Simulation summary

With DFT (PBEsol), we obtain for tetragonal B$_2$NP (space group No. 115) (uniaxial strain ε = -0.5% along [001]) a G$_H$ of 215.5 GPa, an isotropic Young's modulus in the Voigt–Reuss–Hill (VRH) scheme of 494.7 GPa, an elastic stiffness coefficient c$_{11}$ of 516.1 GPa, an elastic stiffness coefficient c$_{12}$ of 41.52 GPa and an elastic stiffness coefficient c$_{13}$ of 122.9 GPa.
With PET-OMAD-S (machine-learned potential), we obtain for 2H-silver indium oxide a G$_H$ of 30.10 GPa, an isotropic Young's modulus in the Voigt–Reuss–Hill (VRH) scheme of 83.37 GPa, an elastic stiffness coefficient c$_{11}$ of 167.8 GPa, an elastic stiffness coefficient c$_{12}$ of 71.49 GPa, an elastic stiffness coefficient c$_{13}$ of 86.69 GPa and an elastic stiffness coefficient c$_{33}$ of 305.1 GPa.
With PET-OMAD-S (machine-learned potential), we obtain for tetragonal tantalum phosphide (space group No. 109) (2 GPa) a G$_H$ of 111.0 GPa, an isotropic Young's modulus in the Voigt–Reuss–Hill (VRH) scheme of 283.2 GPa, an elastic stiffness coefficient c$_{11}$ of 348.9 GPa, an elastic stiffness coefficient c$_{12}$ of 177.2 GPa, an elastic stiffness coefficient c$_{13}$ of 145.2 GPa and an elastic stiffness coefficient c$_{33}$ of 280.8 GPa.
Calculations on Ca2Bi (space group I4/mmm) with PET-OMAD-S (machine-learned potential) yield a G$_H$ of 23.74 GPa, an isotropic Young's modulus in the Voigt–Reuss–Hill (VRH) scheme of 57.16 GPa, an elastic stiffness coefficient c$_{11}$ of 57.59 GPa, an elastic stiffness coefficient c$_{12}$ of 15.88 GPa, an elastic stiffness coefficient c$_{13}$ of 15.22 GPa and an elastic stiffness coefficient c$_{33}$ of 85.75 GPa.
Calculations on cubic lithium iodide with DFT-LDA yield a G$_H$ of 17.19 GPa, an isotropic Young's modulus in the Voigt–Reuss–Hill (VRH) scheme of 42.24 GPa, an elastic stiffness coefficient c$_{11}$ of 49.35 GPa, an elastic stiffness coefficient c$_{12}$ of 14.19 GPa and an elastic stiffness coefficient c$_{44}$ of 16.94 GPa. In experiments on it, the shear modulus is 10.89 GPa (rock salt, single crystal, 295 K, Hill average of single-crystal constants, ultrasonic pulse), the Young's modulus is 27.45 GPa (NaCl structure, polycrystal, 298 K, Voigt-Reuss-Hill average of single-crystal constants, from single-crystal elastic constants), the C11 is 29.2 GPa (an adiabatic constant, at room temperature), the C12 is 14 GPa (single crystal, 298 K) and the C44 is 14.07 GPa (NaCl structure, single crystal, 298 K, adiabatic, ultrasonic).
Calculations on TaNbC2 (space group P4/mmm) with PET-OMAD-S (machine-learned potential) yield a G$_H$ of 142.4 GPa, an isotropic Young's modulus in the Voigt–Reuss–Hill (VRH) scheme of 367.1 GPa, an elastic stiffness coefficient c$_{11}$ of 471.3 GPa, an elastic stiffness coefficient c$_{12}$ of 264.6 GPa, an elastic stiffness coefficient c$_{13}$ of 132.9 GPa and an elastic stiffness coefficient c$_{33}$ of 603.0 GPa.
Calculations on cubic CuIr$_3$ (space group No. 221) with PET-MAD-S 1.6 (machine-learned potential) yield a G$_H$ of 109.4 GPa, an isotropic Young's modulus in the Voigt–Reuss–Hill (VRH) scheme of 288.6 GPa, a maximum zone-centre phonon frequency ω$_{max}$ of the modelled cell of 188.3 cm⁻¹, an enthalpy of mixing ΔH$_{mix}$ with respect to pure Fm$\bar{3}$m iridium and Fm$\bar{3}$m copper of 226.6 meV/atom, a Voigt-Reuss-Hill Poisson ratio ν$_{VRH}$ of 0.319 and a polycrystalline P-wave velocity of 4.622 km s⁻¹.
With RPBE, we obtain for tetragonal ordered Sn$_{0.5}$Ge$_{0.25}$Si$_{0.25}$ (space group No. 115) a G$_H$ of 31.29 GPa, an isotropic Young's modulus in the Voigt–Reuss–Hill (VRH) scheme of 76.63 GPa, an elastic stiffness coefficient c$_{11}$ of 91.55 GPa, an elastic stiffness coefficient c$_{12}$ of 16.99 GPa, an elastic stiffness coefficient c$_{13}$ of 30.78 GPa and an elastic stiffness coefficient c$_{33}$ of 77.10 GPa.
With PET-OMAD-S (machine-learned potential), we obtain for L12-ordered CuAu$_3$ a G$_H$ of 34.55 GPa, an isotropic Young's modulus in the Voigt–Reuss–Hill (VRH) scheme of 96.55 GPa, an elastic stiffness coefficient c$_{11}$ of 190.2 GPa, an elastic stiffness coefficient c$_{12}$ of 139.4 GPa, an elastic stiffness coefficient c$_{44}$ of 42.46 GPa and a Voigt-Reuss-Hill Poisson ratio ν$_{VRH}$ of 0.397.
With PET-OMat-S (machine-learned potential), we obtain for cubic ordered Li$_2$Se$_{0.75}$S$_{0.25}$ (space group No. 221) a G$_H$ of 25.13 GPa, an isotropic Young's modulus in the Voigt–Reuss–Hill (VRH) scheme of 60.18 GPa, a maximum zone-centre phonon frequency ω$_{max}$ of the modelled cell of 456.9 cm⁻¹, a ΔE$_{mix}$ vs. Fm$\bar{3}$m Li$_2$S and Fm$\bar{3}$m Li$_2$Se of 4.910 meV/atom, a Voigt-Reuss-Hill Poisson ratio ν$_{VRH}$ of 0.197 and a polycrystalline P-wave velocity of 5.077 km s⁻¹.
With DFT (PBEsol), we obtain for dolomite CaMgC$_2$O$_6$ a G$_H$ of 45.93 GPa, an isotropic Young's modulus in the Voigt–Reuss–Hill (VRH) scheme of 118.9 GPa, a maximum zone-centre phonon frequency ω$_{max}$ of the modelled cell of 1441 cm⁻¹, a ΔE$_{mix}$ vs. R$\bar{3}$c CaCO$_3$ and R$\bar{3}$c MgCO$_3$ of -4.451 meV/atom, a Voigt-Reuss-Hill Poisson ratio ν$_{VRH}$ of 0.295 and a polycrystalline P-wave velocity of 7.398 km s⁻¹. Experiment gives CaMgC2O6 (R-3) a shear modulus of 45 GPa (dolomite), a Young's modulus of 116.6 GPa (dolomite), a Poisson's ratio of 0.292 (trigonal, 298 K, Hill average of single-crystal stiffnesses, ultrasonic pulse) and a longitudinal speed of sound of 7.3465 km/s (dolomite).
With PET-OMAD-S (machine-learned potential), we obtain for half-Heusler MgNiSb (space group No. 216) a G$_H$ of 47.73 GPa, an isotropic Young's modulus in the Voigt–Reuss–Hill (VRH) scheme of 121.3 GPa, an elastic stiffness coefficient c$_{11}$ of 153.3 GPa, an elastic stiffness coefficient c$_{12}$ of 55.78 GPa, an elastic stiffness coefficient c$_{44}$ of 47.07 GPa and a Voigt-Reuss-Hill Poisson ratio ν$_{VRH}$ of 0.271.